Simulation summary

Task: estimate the HSE06+D3(BJ) result for Nb2ReS6 (Cm).
Answer: theoretical band gap 0.00 eV

Q: What does BLYP give for CrRh$_2$Te$_4$ (C2/m) (remark: doubtful: it includes the strain energy of another functional's geometry)?
A: The ΔH$_f$ is -0.07 eV/atom.

Task: estimate the HSE06 result for Nb$_4$AlSn (I422).
Answer: frequency of the lowest Γ-point optical mode (negative values denote imaginary frequencies) 93.62 cm⁻¹

Task: estimate the EAM (force field) result for Au$_2$Cu$_3$ (R-3m).
Answer: incompressibility 137 GPa

Q: What does r²SCAN+D3(BJ) give for SiSeS (Pm)?
A: The theoretical smallest valence-to-conduction band gap at the same k-point is 2.841 eV.

Task: estimate the PBEsol result for Hf$_3$NbC$_2$N$_2$ (R-3m).
Answer: theoretical band gap 0.00 eV

Q: What does WC give for Sr$_2$Au$_2$PAs (P-6m2)?
A: The ΔH$_f$ is -0.94 eV/atom.

Task: estimate the r2SCAN result for KAgO$_2$ (Cmcm).
Answer: unit-cell parameter a 4.146 Å, unit-cell edge length b 12.15 Å, unit cell dimension c 5.920 Å, mass density 3.984 g/cm3 and average nearest-neighbor distance ⟨d$_{NN}$⟩ 2.166 Å

Q: What does r2SCAN give for PbBi$_2$ZrO$_6$ (R3)?
A: The ΔH$_f$ is -1.95 eV/atom.

Q: What does PBEsol give for pyrochlore Lu$_2$V$_2$O$_7$ (under 8 GPa)?
A: The spin polarisation in the vicinity of the Fermi level is 97.32 % and the highest spin moment of any atom is 0.991 μB.
As measured, Lu2V2O7 (Fd-3m) at ambient pressure has an ordered moment of 0.97 μB (powder, for V, 5 K, SQUID saturation moment per V).

Task: estimate the r²SCAN+rVV10 result for Pb3Fe2O4Cl2 (I4/mmm).
Answer: mean atomic volume 16.5 Å³ per atom

Q: What does PBEsol give for ZrRuFeSn (P-43m)?
A: The DOS within ~0.4 eV of E$_F$ is 0.353 states/eV per atom, the G$_H$ is 104.8 GPa, the Hill Young's modulus E$_H$ is 267.6 GPa, the ω$_{max}$(Γ) of the simulation cell is 257.6 cm⁻¹, the ΔE relative to the F-43m configuration is -7.995 meV atom⁻¹ and the ν$_H$ is 0.277.

Q: What does HSE06 give for NaCP (Cm) (under 0.5 GPa) (remark: doubtful)?
A: The hole effective mass m$_h$* harmonically averaged over directions is 1.700 m0.

Q: What does HSE06 give for Rb$_2$MnBr$_4$ (Fmmm) (uniaxial strain ε = +2% along [001])?
A: The net magnetic moment μ is 0.00 μB/atom.

Task: estimate the r2SCAN result for MnPtNi$_2$ (P4/mmm) (under 2.5 GPa).
Answer: DOS within ~0.2 eV of E$_F$ 0.503 states/eV per atom, average band velocity magnitude at E$_F$ 4.902 10⁵ m/s, spin polarisation in the vicinity of the Fermi level -13.01 % and highest spin moment of any atom 3.771 μB

Task: estimate the WC result for Zr$_5$Sb$_4$ (P6$_3$/mcm) (under biaxial strain of -3% in the (11-20) plane).
Answer: DOS within ~0.4 eV of E$_F$ 0.591 states/eV per atom

Q: What does SCAN give for Hf$_2$Co$_6$B (Fm-3m) (under biaxial strain of +1.5% in the (001) plane)?
A: The theoretical band gap is 0.00 eV.

Task: estimate the LDA result for Hf$_5$Pt$_4$Au (P4/mmm) (constrained to the Ti$_5$Pt$_4$Au lattice).
Answer: DOS within ~0.2 eV of E$_F$ 0.685 states/eV per atom

Task: estimate the HSE06+BSE result for CdGaSiN$_3$ (Cc).
Answer: reflectance at 589 nm 17.35 % and RI at 589 nm 2.428

Q: What does SOGGA11 give for MnPt$_4$Zn (P4/mmm) (remark: not the ground state)?
A: The DOS within ~0.2 eV of E$_F$ is 0.688 states/eV per atom, the spin polarisation in the vicinity of the Fermi level is 34.69 % and the highest spin moment of any atom is 3.656 μB.

Task: estimate the PBEsol result for PdAgSn6 (P-1) (on the lattice of PdNiSn6).
Answer: average nearest-neighbor distance ⟨d$_{NN}$⟩ 2.618 Å and ⟨d⟩ from the Ag site to its 6 NNs 2.688 Å

Task: estimate the PBEsol result for TiRu$_6$Si$_5$ (Cmmm) (uniaxial strain ε = +0.5% along [010]).
Answer: DOS within ~0.4 eV of E$_F$ 0.202 states/eV per atom, E$_{strain}$ 0.292 meV atom⁻¹ and axial stress under uniaxial loading (tensile positive) 1.465 GPa

Task: estimate the PBEsol+DMFT result for TaNbMo2 (Pmmm).
Answer: maximum dynamically screened moment of a d shell in the paramagnetic state 0.085 μB, largest unscreened (instantaneous) d-shell local moment 1.754 μB and mass enhancement m*/m 1.071

Task: estimate the HSE06 result for BaSr$_4$Ca$_4$ (I4/mmm).
Answer: theoretical band gap 0.00 eV

Task: estimate the HSE06 result for TaNbMo$_{12}$ (R-3).
Answer: theoretical band gap 0.00 eV

Task: estimate the r2SCAN result for Cs$_2$CdGeO$_4$ (I-4).
Answer: frequency of the lowest Γ-point optical mode (negative values denote imaginary frequencies) 52.01 cm⁻¹

Task: estimate the PBEsol result for Zr$_6$HgZn (Pm-3).
Answer: mean atomic volume 20.4 Å³ per atom

Q: What does PET-OMat-S (machine-learned potential) give for Mg2Cu (P4/mmm)?
A: The mean atomic volume is 20.0 Å³ per atom.
In the lab, Mg2Cu (Fddd) shows a volume of 18.22 Å³/atom (diffraction).

Q: What does PET-OMAD-S (machine-learned potential) give for Au3Cu7 (C2/m)?
A: The incompressibility is 152 GPa.

Task: estimate the HSE12s result for PtAu (Pm-3m).
Answer: DOS within ~0.2 eV of E$_F$ 0.522 states/eV per atom and average band velocity magnitude at E$_F$ 6.408 10⁵ m/s

Q: What does RPA@r²SCAN give for PtWS$_4$ (R-3m)?
A: The ΔH$_f$ is -0.50 eV/atom.

Q: What does PBEsol give for SrPbMgH$_6$ (P3m1)?
A: The theoretical smallest valence-to-conduction band gap at the same k-point is 2.035 eV.